AlInN2 in R-3m / PBE (remark: doubtful: it includes the strain energy of another functional's geometry) / formation energy from the elements -0.3 eV per atom
3C-silicon carbide in F-43m, +1.5% uniaxial strain along [111] / PBEsol / longitudinal acoustic velocity (polycrystalline average) 11.99 km/s / speed of sound (shear waves, polycrystal) 7.618 km/s / θD from elastic constants 1140 K [experiment: unstrained SiC (3C, F-43m): Debye temperature 1200 K (quoted as acoustic-phonon Debye temperature, approximate); unstrained SiC (cubic, F-43m): longitudinal speed of sound 11.2 km/s; unstrained SiC (phase not stated): transverse speed of sound 7.49 km/s]
Hf2Au in I4/mmm / PBE+rVV10L / volume 20 Å³ per atom [experiment: volume 20.19 Å³/atom (diffraction)]
TiNbSi in P3m1 / PBEsol / formation energy from the elements -0.1 eV per atom
vacancy-ordered double perovskite rubidium hexabromostannate / WC / volume 34 Å³ per atom
zinc-blende ZnS, at 7.5 GPa / PET-OMAD-S (machine-learned potential) (remark: without LO-TO splitting) / highest Γ-point phonon frequency 322 cm-1 [experiment: ZnS (F-43m) at ambient pressure: highest zone-centre phonon 276.9 cm⁻¹ (inelastic neutron scattering at room temperature)]
ordered KI0.25Cl0.75 in Pm-3m / PBE+D3(BJ) / effective mass of electrons 0.42 m₀
TiWN in P3m1 / PET-MAD-S 1.6 (machine-learned potential) / polycrystalline shear modulus in the Voigt-Reuss-Hill approximation 92.22 GPa / Young's modulus E in the Hill approximation 248.4 GPa / elastic stiffness constant C11 442.5 GPa / elastic stiffness constant C12 180.4 GPa / elastic stiffness constant C13 198.7 GPa / elastic stiffness constant C33 395.6 GPa
TiMoN in I-4m2 / PW91 / D(E) averaged from about 0.2 eV below to about 0.2 eV above EF 0.516 states/eV per atom
YSc2GaN4 in Cmmm / PET-OMAD-S+D3(BJ) (machine-learned potential) / polycrystalline shear modulus in the Voigt-Reuss-Hill approximation 121.6 GPa / Young's modulus E in the Hill approximation 303.8 GPa / Poisson's ratio νH in the Hill approximation 0.249 / longitudinal acoustic velocity (polycrystalline average) 8.042 km/s / speed of sound (shear waves, polycrystal) 4.651 km/s / θD from elastic constants 686.1 K
fluorite-type germanium oxide / LDA (remark: doubtful: it includes the strain energy of another functional's geometry) / E − E_rutile 673.6 meV atom⁻¹
antifluorite lithium selenide in Fm-3m / GW (G0W0 from PBE) / theoretical minimum direct band gap 5.107 eV
W2N (ditungsten nitride) in I4_1/amd / PBEsol (remark: without LO-TO splitting) / highest Γ-point phonon frequency 653 cm-1
ceria (cerium(IV) oxide) in Fm-3m / LAK / volume 14 Å³ per atom [experiment: volume 13.18 Å³/atom (298 K, diffraction)]
ordered K0.75Na0.25F in Pm-3m / PBE (remark: doubtful: the cell and its end members may not have kept one structure) / energy relative to the composition-weighted average of NaF and KF in their Fm-3m forms 49.38 meV atom⁻¹
rock-salt titanium monocarbide / PBEsol / D(E) averaged from about 0.2 eV below to about 0.2 eV above EF 0.149 states/eV per atom / direction-averaged Drude plasma frequency 3.601 eV / mean ρ0 × λ over crystal directions 23.47 10⁻¹⁶ Ω m²